When Fe2OBr3 (space group C2/m) is calculated with r²SCAN+U+rVV10 shifted to the HSE06 gap, the refractive index (589 nm, 34° from c) is 2.25, the refractive index at 589 nm in a direction 10° from the a axis is 2.55 and the principal refractive index at 589 nm (21° from b) is 2.64.
We ran r2SCAN meta-GGA on Li2AgCuS2 (space group Ibam, #72) and found that its abs(CQ) for S is 4.27 MHz and its highest ν_NQR(S) is 2.38 MHz.
We ran HSE06 hybrid DFT on Sr2YCoO6 (space group I4/mmm) and found that its theoretical bandgap energy is 1.84 eV.
When La2Hf2O5Se2 (space group I4/mmm, #139) is calculated with r2SCAN meta-GGA, the average electron effective mass is 0.65 m₀.
When Co3Zn22 (space group C2/m, #12) is calculated with r2SCAN meta-GGA, the Co–Zn nearest-neighbor distance is 2.46 Å and the Zn–Zn nearest-neighbor distance is 2.52 Å.
When NaTl2CrBr6 (space group P21/c, #14) is calculated with r²SCAN+U+rVV10, the magnetic moment per atom is 0.30 μB per atom.
When Ca2Cu3ZnAs4 (space group P-4m2, #115) is calculated with r2SCAN meta-GGA, the n(Cu 3d) per atom summed over filled states is 9.7, the DOS-weighted average of E − EF over occupied Cu 3d states is -3.48 eV, the n(Zn 3d) per atom summed over filled states is 10, the DOS-weighted average of E − EF over occupied Zn 3d states is -8.17 eV, the n(As 4s) per atom summed over filled states is 1.8 and the DOS-weighted average of E − EF over occupied As 4s states is -11.56 eV.
When CaPtZnGe2 (space group I-4m2, #119) is calculated with r2SCAN meta-GGA, the average partial charge on calcium by Bader partitioning is 1.42 e, the average partial charge on platinum by Bader partitioning is -1.06 e, the average partial charge on zinc by Bader partitioning is 0.32 e and the average partial charge on germanium by Bader partitioning is -0.34 e.
We ran r²SCAN+rVV10 on Ca4Bi2Sb (space group I-42d, #122) and found that its V/N is 31.0 Å³/atom.
Experimentally, GaF3 (R-3c) has a volume of 11.77 Å³/atom (293 K, diffraction). When GaF3 (space group Pnma) is calculated with r2SCAN meta-GGA, the V/N is 11.8 Å³/atom.
We ran r2SCAN meta-GGA on Mo4Fe2N (space group Fd-3m, #227) and found that its free-carrier plasma frequency is 3.04 eV, its Fermi-surface rms average of vF is 2.50 ×10⁵ m/s, its resistivity–mean free path product (ρλ) is 15.7 ×10⁻¹⁶ Ω m² and its degree of transport spin polarisation is 22 %.
We ran r²SCAN+rVV10 on Rb2KTlI4 (space group P2/m, #10) and found that its V/N is 45.5 Å³/atom.
When Ca2LaRh2 (space group Immm, #71) is calculated with r2SCAN meta-GGA, the density of electronic states at εF is 0.46 per eV per atom.
We ran r2SCAN meta-GGA on HfZr2Ni (space group Cmcm, #63) and found that its Hf–Ni nearest-neighbor distance is 2.60 Å and its Zr–Ni nearest-neighbor distance is 2.63 Å.
When Sr2SnGeN (space group P21/m, #11) is calculated with r²SCAN+rVV10, the main component Vzz of the EFG tensor at Sn is -17.6 ×10²¹ V/m², the asymmetry parameter η of the Sn EFG tensor is 0.34, the main component Vzz of the EFG tensor at Ge is -5.02 ×10²¹ V/m², the asymmetry parameter η of the Ge EFG tensor is 0.81, the abs(CQ) for Ge is 23.8 MHz and the highest ν_NQR(Ge) is 3.75 MHz.
When Hf2PdZn16 (space group R3m, #160) is calculated with r2SCAN meta-GGA, the formation energy from the elements is -0.19 eV/atom.